We ran PET-OMat-S (machine-learned potential) on open-framework elemental silicon (Si24) and found that its Voigt–Reuss–Hill shear modulus is 45.25 GPa, its Young's modulus E in the Hill approximation is 113.0 GPa, its relative energy vs. the C2/m polymorph is 19.07 meV/atom, its Hill-averaged Poisson ratio is 0.248, its empirically estimated Vickers hardness is 6.833 GPa and its longitudinal sound speed in the polycrystalline material is 7.988 km s⁻¹. Experiment gives Si (Fd-3m) a shear modulus of 64 GPa (300 K), a Young's modulus of 169 GPa (along cantilever length), a Vickers hardness of 12 GPa and a longitudinal speed of sound of 8.929 km/s (298 K, quasi-isotropic). Experiment gives Si (diamond cubic, Fd-3m) a Poisson's ratio of 0.28 (300 K, (100) orientation).
We ran PET-OMat-S (machine-learned potential) on aluminium orthoborate in R-3c (in the GaBO3 lattice) and found that its Voigt–Reuss–Hill shear modulus is 93.77 GPa, its Young's modulus E in the Hill approximation is 226.9 GPa, its C11 is 338.2 GPa, its C12 is 104.6 GPa, its C13 is 27.81 GPa and its C33 is 223.3 GPa.
When CoMo3 in Immm is calculated with SevenNet-l3i5 (machine-learned potential) (remark: not the ground state), the Voigt–Reuss–Hill shear modulus is 42.77 GPa, the Young's modulus E in the Hill approximation is 121.1 GPa, the Hill-averaged Poisson ratio is 0.416, the longitudinal sound speed in the polycrystalline material is 5.509 km s⁻¹, the transverse wave speed cT in a polycrystalline solid is 2.088 km s⁻¹ and the Debye temperature from elastic constants is 288.1 K.
When Sn3N4 in I-43d is calculated with MACE-MPA-0 (machine-learned potential), the Voigt–Reuss–Hill shear modulus is 39.65 GPa, the Young's modulus E in the Hill approximation is 106.3 GPa and the relative energy vs. the P63/m polymorph is 23.89 meV/atom. When Sn3N4 (γ, spinel, Fd-3m) is measured, the shear modulus is 64 GPa (nanoindentation).
When InN4Sc2Y in P2/m is calculated with DFT (r2SCAN), the Voigt–Reuss–Hill shear modulus is 127.8 GPa, the Young's modulus E in the Hill approximation is 313.4 GPa, the Hill-averaged Poisson ratio is 0.226, the longitudinal sound speed in the polycrystalline material is 7.910 km s⁻¹ and the transverse wave speed cT in a polycrystalline solid is 4.708 km s⁻¹.
When Ca3O4Zn in P4/mmm is calculated with DFT (PBEsol), the Voigt–Reuss–Hill shear modulus is 76.86 GPa, the Young's modulus E in the Hill approximation is 190.4 GPa, the C11 is 216.9 GPa, the C12 is 68.70 GPa and the C13 is 71.16 GPa.
We ran MACE-MPA-0 (machine-learned potential) on Ni in Fm-3m and found that its Voigt–Reuss–Hill shear modulus is 94.93 GPa, its Young's modulus E in the Hill approximation is 248.4 GPa, its C11 is 290.1 GPa, its C12 is 179.1 GPa, its C44 is 136.0 GPa and its Hill-averaged Poisson ratio is 0.308. When it is measured, the shear modulus is 80 GPa, the Young's modulus is 207 GPa (fcc, average), the C11 is 245 GPa (fcc), the C12 is 147.3 GPa (fcc), the C44 is 124.2 GPa (single crystal, 300 K) and the Poisson's ratio is 0.3 (annealed).
We ran PET-MAD-S 1.6+D3(BJ) (machine-learned potential) on BGaNP in P3m1 and found that its Voigt–Reuss–Hill shear modulus is 113.2 GPa, its Young's modulus E in the Hill approximation is 276.1 GPa, its C11 is 347.2 GPa, its C12 is 77.46 GPa, its C13 is 49.83 GPa and its C33 is 431.3 GPa.
We ran SevenNet-l3i5 (machine-learned potential) on Zn4STe3 in Pmm2 and found that its Voigt–Reuss–Hill shear modulus is 20.21 GPa, its Young's modulus E in the Hill approximation is 53.36 GPa, its Hill-averaged Poisson ratio is 0.320, its longitudinal sound speed in the polycrystalline material is 3.836 km s⁻¹, its transverse wave speed cT in a polycrystalline solid is 1.974 km s⁻¹ and its Debye temperature from elastic constants is 219.2 K.
We ran rigid-ion Morse (force field) on low quartz (silicon(IV) oxide) and found that its Voigt–Reuss–Hill shear modulus is 40.81 GPa, its Young's modulus E in the Hill approximation is 90.17 GPa, its relative energy vs. the P3221 polymorph is 0.00 meV/atom, its Hill-averaged Poisson ratio is 0.105, its longitudinal sound speed in the polycrystalline material is 5.936 km s⁻¹ and its transverse wave speed cT in a polycrystalline solid is 3.944 km s⁻¹. When it is measured, the shear modulus is 29.47 GPa (quartz, single crystal, effective shear modulus of the quartz crystal microbalance plate, not an isotropic average), the Young's modulus is 76 GPa (quartz, single crystal, whisker, along whisker axis), the Poisson's ratio is 0.084 (low quartz, 296 K), the longitudinal speed of sound is 5.74 km/s (quartz, single crystal, natural) and the transverse speed of sound is 4.09 km/s (295 K, Voigt-Reuss-Hill average of measured elastic constants).
We ran DFT (r2SCAN) on cubic Laves phase Au2Pb (remark: doubtful: differences from other cells or methods may come from unequal k-meshes, smearings or other settings) and found that its Voigt–Reuss–Hill shear modulus is 19.83 GPa, its Young's modulus E in the Hill approximation is 55.63 GPa, its C11 is 117.5 GPa, its C12 is 84.42 GPa and its C44 is 22.37 GPa.
When CdMn5S6 in C2/m is calculated with MACE-MPA-0 (machine-learned potential) (remark: not the ground state), the Voigt–Reuss–Hill shear modulus is 20.61 GPa and the Young's modulus E in the Hill approximation is 55.26 GPa.
We ran PET-OMat-S (machine-learned potential) on AlAs2Y in P4/mmm and found that its Voigt–Reuss–Hill shear modulus is 36.18 GPa, its Young's modulus E in the Hill approximation is 93.94 GPa, its C11 is 133.2 GPa, its C12 is 61.54 GPa, its C13 is 42.60 GPa and its C33 is 139.5 GPa.
When CaCd4La in F-43m is calculated with PET-MAD-S 1.6 (machine-learned potential), the Voigt–Reuss–Hill shear modulus is 36.82 GPa, the Young's modulus E in the Hill approximation is 90.35 GPa, the C11 is 103.0 GPa, the C12 is 31.16 GPa and the C44 is 37.44 GPa.
When Al2O5Sn in Cmcm is calculated with MACE-MPA-0 (machine-learned potential), the Voigt–Reuss–Hill shear modulus is 78.93 GPa, the Young's modulus E in the Hill approximation is 205.6 GPa, the Hill-averaged Poisson ratio is 0.302, the longitudinal sound speed in the polycrystalline material is 7.744 km s⁻¹, the transverse wave speed cT in a polycrystalline solid is 4.121 km s⁻¹ and the Debye temperature from elastic constants is 611.2 K.
We ran MACE-MPA-0 (machine-learned potential) on Fe2Pt2Ni3 in I4/mmm and found that its Voigt–Reuss–Hill shear modulus is 82.15 GPa, its Young's modulus E in the Hill approximation is 216.1 GPa, its C11 is 347.8 GPa, its C12 is 86.88 GPa, its C13 is 163.5 GPa and its C33 is 236.3 GPa.
When O4SiSn in P-421m is calculated with DFT (PBE), the Voigt–Reuss–Hill shear modulus is 121.7 GPa, the Young's modulus E in the Hill approximation is 304.7 GPa, the C11 is 267.4 GPa, the C12 is 136.7 GPa and the C13 is 148.0 GPa.
We ran DFT (r2SCAN) on α-silver gallate and found that its Voigt–Reuss–Hill shear modulus is 50.18 GPa, its Young's modulus E in the Hill approximation is 136.4 GPa, its C11 is 262.3 GPa, its C12 is 93.99 GPa and its C13 is 80.49 GPa.
When CN2Ti3 in C2/c is calculated with GFN1-xTB (tight binding), the Voigt–Reuss–Hill shear modulus is 117.9 GPa, the Young's modulus E in the Hill approximation is 305.0 GPa, the Hill-averaged Poisson ratio is 0.294, the longitudinal sound speed in the polycrystalline material is 8.652 km s⁻¹, the transverse wave speed cT in a polycrystalline solid is 4.676 km s⁻¹ and the Debye temperature from elastic constants is 735.5 K.
When Bi2CTe in Cm is calculated with SevenNet-l3i5 (machine-learned potential), the Voigt–Reuss–Hill shear modulus is 23.12 GPa, the Young's modulus E in the Hill approximation is 59.91 GPa, the Hill-averaged Poisson ratio is 0.295, the longitudinal sound speed in the polycrystalline material is 2.931 km s⁻¹, the transverse wave speed cT in a polycrystalline solid is 1.579 km s⁻¹ and the Debye temperature from elastic constants is 179.6 K.
When HfZr3Si4 in Pm is calculated with PET-OMAD-S (machine-learned potential), the Voigt–Reuss–Hill shear modulus is 89.79 GPa, the Young's modulus E in the Hill approximation is 221.1 GPa, the Hill-averaged Poisson ratio is 0.231, the longitudinal sound speed in the polycrystalline material is 6.128 km s⁻¹, the transverse wave speed cT in a polycrystalline solid is 3.624 km s⁻¹ and the Debye temperature from elastic constants is 463.6 K.
We ran PET-OMat-S (machine-learned potential) on Fe3Mn2 in Fmmm and found that its Voigt–Reuss–Hill shear modulus is 73.37 GPa and its Young's modulus E in the Hill approximation is 189.5 GPa.
We ran MACE-MPA-0 (machine-learned potential) on NbTi3O8 in Cmmm and found that its Voigt–Reuss–Hill shear modulus is 84.71 GPa and its Young's modulus E in the Hill approximation is 220.9 GPa.
We ran PET-OMat-S (machine-learned potential) on CoCuNi in Imm2 and found that its Voigt–Reuss–Hill shear modulus is 75.12 GPa, its Young's modulus E in the Hill approximation is 197.8 GPa, its Hill-averaged Poisson ratio is 0.316, its longitudinal sound speed in the polycrystalline material is 5.571 km s⁻¹, its transverse wave speed cT in a polycrystalline solid is 2.887 km s⁻¹ and its Debye temperature from elastic constants is 431.0 K.
We ran MACE-MPA-0 (machine-learned potential) on CdZn3O4 in P4/mmm and found that its Voigt–Reuss–Hill shear modulus is 52.25 GPa, its Young's modulus E in the Hill approximation is 140.8 GPa, its C11 is 221.9 GPa, its C12 is 98.92 GPa, its C13 is 129.5 GPa and its C33 is 228.4 GPa.
When C2SiTi in P63mc is calculated with PET-OMat-S+D3(BJ) (machine-learned potential), the Voigt–Reuss–Hill shear modulus is 73.99 GPa, the Young's modulus E in the Hill approximation is 195.5 GPa, the C11 is 328.8 GPa, the C12 is 117.6 GPa, the C13 is 95.59 GPa and the C33 is 363.1 GPa.
When B6Fe3IrNi2 in Amm2 is calculated with MACE-MPA-0 (machine-learned potential), the Voigt–Reuss–Hill shear modulus is 107.0 GPa and the Young's modulus E in the Hill approximation is 281.8 GPa.
When S2SeTeZn4 in R3m is calculated with Stillinger-Weber (force field), the Voigt–Reuss–Hill shear modulus is 36.08 GPa, the Young's modulus E in the Hill approximation is 96.43 GPa, the C11 is 170.1 GPa, the C12 is 82.81 GPa, the C13 is 64.42 GPa and the C33 is 132.0 GPa.
When NNbTa in P3m1 is calculated with PET-OMAD-S (machine-learned potential), the Voigt–Reuss–Hill shear modulus is 89.40 GPa, the Young's modulus E in the Hill approximation is 239.2 GPa, the C11 is 380.5 GPa, the C12 is 151.3 GPa, the C13 is 188.2 GPa and the C33 is 396.1 GPa.
When CdSeSnTe in P3m1 is calculated with PET-MAD-S 1.6 (machine-learned potential), the Voigt–Reuss–Hill shear modulus is 6.04 GPa, the Young's modulus E in the Hill approximation is 17.06 GPa, the C11 is 52.99 GPa, the C12 is 50.40 GPa, the C13 is 15.39 GPa and the C33 is 40.79 GPa.
We ran MACE-MPA-0 (machine-learned potential) on Co4GePt in P-6m2 and found that its Voigt–Reuss–Hill shear modulus is 50.04 GPa, its Young's modulus E in the Hill approximation is 139.0 GPa, its C11 is 317.3 GPa, its C12 is 210.6 GPa, its C13 is 115.7 GPa and its C33 is 367.4 GPa.
When Cs2SbNbO6 in P4/mmm is calculated with MACE-MPA-0 (machine-learned potential), the Voigt–Reuss–Hill shear modulus is 89.94 GPa, the Young's modulus E in the Hill approximation is 218.1 GPa, the C11 is 243.6 GPa, the C12 is 71.27 GPa, the C13 is 64.24 GPa and the C33 is 251.4 GPa.